Simulation summary

r2SCAN meta-GGA gives Ba3Mg4O7 [Immm] a V/N of 16.7 Å³ per atom. PET-OMAD-S (machine-learned potential) gives SrZrPd2 [P4/mmm] (-0.5% biaxial strain in the (001) plane) a V/N of 21.2 Å³ per atom. optB88-vdW gives ordered Cd0.4Hg0.6Te [R3m] ((0001) in-plane biaxial strain of -1%) a V/N of 36.6 Å³ per atom. PET-OMat-S (machine-learned potential) predicts that Mo5Ir [Cmmm] has a V/N of 15.7 Å³ per atom. r2SCAN meta-GGA gives ordered Ga0.2Al0.8Sb0.2As0.8 [Imm2] (at 6 GPa) a V/N of 22.3 Å³ per atom. MS-PBEl predicts that Pd4AlGa3 [Im-3m] has a V/N of 14.2 Å³ per atom. DFT (PBEsol) gives Rb2AgCl7 [I4/mmm] a V/N of 28.7 Å³ per atom. Tersoff (force field) gives Si a V/N of 20.0 Å³ per atom. In experiments on it, the volume is 20.02 Å³/atom (300 K, diffraction). HSE12s+SOC predicts that hcp Ti has a V/N of 17.2 Å³ per atom. In the lab, Ti (P63/mmc) shows a volume of 17.66 Å³/atom (diffraction). DFT (PBEsol) gives ordered In0.6Ga0.4P0.4Sb0.6 [C2] ((010) in-plane biaxial strain of -1.6%) a V/N of 27.7 Å³ per atom. HSE06 hybrid DFT gives TiAl3-type Pd3In [I4/mmm] (+1% biaxial strain in the (110) plane) a V/N of 16.2 Å³ per atom. DFT (PBEsol) predicts that CoCu [Pm-3m] has a V/N of 10.9 Å³ per atom. DFT (PBEsol) gives AgZn2InSe4 [I-42m] a V/N of 24.7 Å³ per atom. HSE06 hybrid DFT predicts that MoAl2Cu [Pmmm] has a V/N of 14.2 Å³ per atom. DFT-LDA predicts that ZrMoS4 [Pm] (-1.5% biaxial strain in the (001) plane) has a V/N of 17.8 Å³ per atom. PET-OMAD-S (machine-learned potential) gives ordered Sc0.5In0.5N [R-3m] (at 10 GPa) a V/N of 11.3 Å³ per atom.